Calculated properties

GFN1-xTB (tight binding) run on Mo3S4Se2 (Cm, #8), external pressure of 6 GPa finished: average volume per atom = 16.8 Å3/atom
revTPSS run on AlGaCu2O4 (P-3m1, #164), +1.6% (0001) biaxial strain finished: average volume per atom = 10.8 Å3/atom
DFT-PBEsol run on MgCd2HgTe4 (P3m1), P3m1 order with 40% unlike pairs finished: average volume per atom = 33.9 Å3/atom
PET-OMat-S (machine-learned potential) run on L10 PtNi (P4/mmm, #123) finished: average volume per atom = 13.3 Å3/atom
DFT (LDA) run on Al5SiS4 (I4/m, #87), external pressure of 4 GPa finished: average volume per atom = 15.9 Å3/atom
MACE-MPA-0 (machine-learned potential) run on Ba2Au5Sb2P (P-4m2) finished: average volume per atom = 26.5 Å3/atom
r2SCAN+SOC run on AgMo4 (I4/m, #87) finished: average volume per atom = 16.0 Å3/atom
DFT-HSE06 run on Hf2LiCl6 (P-31m, #162), external pressure of 0.5 GPa finished: average volume per atom = 21.5 Å3/atom
DFT-HSE06 run on Sn3RuY3Ge2 (P-62m, #189), -1.5% uniaxial deformation along [1-100] finished: average volume per atom = 22.3 Å3/atom
PET-OMat-S (machine-learned potential) run on Fe3Ta (Fm-3m, #225) finished: average volume per atom = 12.9 Å3/atom
GFN1-xTB (tight binding) run on Ti7Te (Fm-3m, #225), external pressure of 6 GPa finished: average volume per atom = 17.5 Å3/atom
DFT-HSE06 run on SnHg3Pb2S6 (P3m1, #156) finished: average volume per atom = 23.2 Å3/atom
PET-OMAD-S (machine-learned potential) run on Sr2Ge3Se8 (C2/m, #12) finished: average volume per atom = 26.1 Å3/atom
r2SCAN+D4 run on CO2 (Pnma, #62) finished: average volume per atom = 14.1 Å3/atom [measured: CO2 (Pa-3): volume = 14.82 Å³/atom (150 K, diffraction)]
MS1 run on Zr2BN (Cmcm, #63) finished: average volume per atom = 12.9 Å3/atom
MACE-MPA-0 (machine-learned potential) run on Ru3Ge (Fm-3m, #225) finished: average volume per atom = 14.1 Å3/atom
r2SCAN+D3(BJ) run on VSn2S4Te2 (Cm, #8) finished: average volume per atom = 24.7 Å3/atom
PET-OMat-S (machine-learned potential) run on B2 RuV (Pm-3m, #221), external pressure of 8 GPa finished: average volume per atom = 13.1 Å3/atom [measured: RuV (Pm-3m) at ambient pressure: volume = 13.50 Å³/atom (diffraction)]
SCAN+rVV10 run on Zr4Se2TeS5 (Cm, #8) finished: average volume per atom = 25.1 Å3/atom
GFN1-xTB (tight binding) run on InB3N3P (Imm2) (remark: doubtful: it relaxed to a cell whose proportions differ from the given one's by over 8%) finished: average volume per atom = 16.4 Å3/atom
DFT-r2SCAN run on Al3Cu3MoNb (Pmm2, #25), -2.4% uniaxial deformation along [001] finished: average volume per atom = 14.1 Å3/atom
DFT-PBEsol run on Mg2LaTaO6 (R-3), +3% uniaxial strain along [11-20] finished: average volume per atom = 12.9 Å3/atom
MACE-MPA-0 (machine-learned potential) run on CrFeRhGe (F-43m) finished: average volume per atom = 13.1 Å3/atom
MACE-MPA-0 (machine-learned potential) run on KRbP6 (I422, #97) finished: average volume per atom = 31.2 Å3/atom